Simulation summary

SevenNet-0 (machine-learned potential) run on RuCoGaAl intermetallic in P4mm, tetragonal finished: stiffness matrix element C44 = 72.72 GPa, Poisson's ratio (Voigt–Reuss–Hill average) = 0.364, vL (polycrystal) = 5.775 km/s, polycrystalline transverse sound velocity = 2.670 km/s, Debye temperature ΘD from the average sound velocity = 382.5 K
SevenNet-0 (machine-learned potential) run on ordered Mg₀.₅Zn₀.₅O in P3m1, trigonal finished: stiffness matrix element C44 = 43.11 GPa, Poisson's ratio (Voigt–Reuss–Hill average) = 0.341, vL (polycrystal) = 6.668 km/s, polycrystalline transverse sound velocity = 3.276 km/s, Debye temperature ΘD from the average sound velocity = 474.3 K
PET-OMat-S (machine-learned potential) run on CoPdNi intermetallic in I4mm, tetragonal finished: stiffness matrix element C44 = 109.5 GPa
MACE-MPA-0 (machine-learned potential) run on Mn2IrAu in P4/mmm (remark: not the ground state) finished: stiffness matrix element C44 = 83.29 GPa, Poisson's ratio (Voigt–Reuss–Hill average) = 0.319, vL (polycrystal) = 4.016 km/s, polycrystalline transverse sound velocity = 2.069 km/s, Debye temperature ΘD from the average sound velocity = 277.6 K
PET-OMat-S (machine-learned potential) run on tantalum tetratelluride (TaTe₄) in P4/mcc, tetragonal finished: stiffness matrix element C44 = 8.44 GPa, Poisson's ratio (Voigt–Reuss–Hill average) = 0.342, vL (polycrystal) = 2.421 km/s, polycrystalline transverse sound velocity = 1.186 km/s, Debye temperature ΘD from the average sound velocity = 127.6 K
PBEsol run on TlGaTe2 in I4/mcm finished: stiffness matrix element C44 = 18.60 GPa, Poisson's ratio (Voigt–Reuss–Hill average) = 0.261, vL (polycrystal) = 2.618 km/s, polycrystalline transverse sound velocity = 1.490 km/s, Debye temperature ΘD from the average sound velocity = 159.6 K; vs lab value: Debye temperature 155 K (TlSe type)
r2SCAN+rVV10 run on α-Al2O3 in R-3c finished: stiffness matrix element C44 = 152.9 GPa, Poisson's ratio (Voigt–Reuss–Hill average) = 0.235, vL (polycrystal) = 10.97 km/s, polycrystalline transverse sound velocity = 6.456 km/s, Debye temperature ΘD from the average sound velocity = 1046 K; vs lab value: C44 147.4 GPa (single crystal, 300 K), Poisson's ratio 0.22 (ceramic, sintered), longitudinal speed of sound 10.88 km/s (300 K, isotropic average from single-crystal moduli), transverse speed of sound 6.37 km/s (corundum), Debye temperature 1035 K (α-Al2O3 (trigonal), single crystal, 300 K, from elastic constants, from Hill average moduli, resonance)
MACE-MPA-0 (machine-learned potential) run on ordered Na₀.₅Li₀.₅Ta₀.₇₅Nb₀.₂₅O₃ in R3, rhombohedral finished: stiffness matrix element C44 = 55.71 GPa, highest phonon frequency at q = 0 for the cell used in the calculation = 907.9 cm^-1, ΔE_mix vs. R3 NaLiTa₂O₆ and R3 NaLiNb₂O₆ = -0.481 meV/atom, Poisson's ratio (Voigt–Reuss–Hill average) = 0.241, vL (polycrystal) = 5.443 km/s, polycrystalline transverse sound velocity = 3.180 km/s
GFN1-xTB (tight binding) run on In₆N₅As in R3, rhombohedral finished: stiffness matrix element C44 = 18.47 GPa, Poisson's ratio (Voigt–Reuss–Hill average) = 0.351, Vickers hardness (empirical model) = 3.381 GPa
r2SCAN run on GaAlP2 in P-4m2 finished: stiffness matrix element C44 = 69.21 GPa, Poisson's ratio (Voigt–Reuss–Hill average) = 0.246, vL (polycrystal) = 7.078 km/s, polycrystalline transverse sound velocity = 4.105 km/s, Debye temperature ΘD from the average sound velocity = 496.3 K
LDA run on Ag₂HgSiTe₄ in I4̄2m, tetragonal (remark: doubtful) finished: stiffness matrix element C44 = 23.56 GPa, Poisson's ratio (Voigt–Reuss–Hill average) = 0.369, vL (polycrystal) = 3.354 km/s, polycrystalline transverse sound velocity = 1.526 km/s, Debye temperature ΘD from the average sound velocity = 165.9 K
GFN1-xTB (tight binding) run on Ga₃Al₃P₂As₄ in P3m1, trigonal finished: stiffness matrix element C44 = 25.72 GPa, Poisson's ratio (Voigt–Reuss–Hill average) = 0.281, Vickers hardness (empirical model) = 4.874 GPa
MACE-MPA-0+D3(BJ) (machine-learned potential) run on BiSbSe₂Te in R3m, rhombohedral finished: stiffness matrix element C44 = 19.31 GPa, Poisson's ratio (Voigt–Reuss–Hill average) = 0.309
PET-OMat-S (machine-learned potential) run on YScIn2N4 in R3m finished: stiffness matrix element C44 = 82.09 GPa, Poisson's ratio (Voigt–Reuss–Hill average) = 0.253
PET-OMat-S (machine-learned potential) run on Ni₂AsBi in P6̄m2, hexagonal finished: stiffness matrix element C44 = 28.77 GPa, Poisson's ratio (Voigt–Reuss–Hill average) = 0.380, vL (polycrystal) = 3.838 km/s, polycrystalline transverse sound velocity = 1.691 km/s, Debye temperature ΘD from the average sound velocity = 220.7 K
MACE-MPA-0+D3(BJ) (machine-learned potential) run on ordered In₀.₅Al₀.₅GaO₃ in R3, rhombohedral finished: stiffness matrix element C44 = 78.47 GPa, highest phonon frequency at q = 0 for the cell used in the calculation = 662.9 cm^-1, ΔE_mix vs. R3 InAl₃O₆ and R3 InGa₃O₆ = 0.325 meV/atom, Poisson's ratio (Voigt–Reuss–Hill average) = 0.307, vL (polycrystal) = 7.149 km/s, polycrystalline transverse sound velocity = 3.775 km/s
EAM (force field) run on CoNiAl₂ intermetallic in I4/mmm, tetragonal finished: stiffness matrix element C44 = 109.1 GPa
PET-OMat-S (machine-learned potential) run on PVO4 in I-4 finished: stiffness matrix element C44 = 5.32 GPa
MACE-MPA-0 (machine-learned potential) run on IrCo₂Pt₃ intermetallic in P3̄m1, trigonal finished: stiffness matrix element C44 = 101.2 GPa, Poisson's ratio (Voigt–Reuss–Hill average) = 0.312
PET-OMat-S (machine-learned potential) run on NiCo₂Ge₂ (nickel cobalt germanide) in P3m1, trigonal finished: stiffness matrix element C44 = 49.16 GPa
PET-OMat-S (machine-learned potential) run on CuZnS₂ (copper zinc sulfide) in P3m1, trigonal finished: stiffness matrix element C44 = 17.82 GPa, Poisson's ratio (Voigt–Reuss–Hill average) = 0.360, vL (polycrystal) = 4.950 km/s, polycrystalline transverse sound velocity = 2.313 km/s, Debye temperature ΘD from the average sound velocity = 290.9 K
SevenNet-l3i5 (machine-learned potential) run on ordered InP₀.₂As₀.₈ in R3m, rhombohedral finished: stiffness matrix element C44 = 20.99 GPa
PET-OMat-S (machine-learned potential) run on MnFe₂Co intermetallic in P3m1, trigonal finished: stiffness matrix element C44 = 114.5 GPa, Poisson's ratio (Voigt–Reuss–Hill average) = 0.116, vL (polycrystal) = 5.720 km/s, polycrystalline transverse sound velocity = 3.771 km/s, Debye temperature ΘD from the average sound velocity = 564.7 K
MACE-MPA-0 (machine-learned potential) run on Mn3Pd3SiGe2 in P-62m finished: stiffness matrix element C44 = 67.91 GPa, highest phonon frequency at q = 0 for the cell used in the calculation = 338.3 cm^-1, Poisson's ratio (Voigt–Reuss–Hill average) = 0.314, vL (polycrystal) = 4.871 km/s, polycrystalline transverse sound velocity = 2.535 km/s, Debye temperature ΘD from the average sound velocity = 344.2 K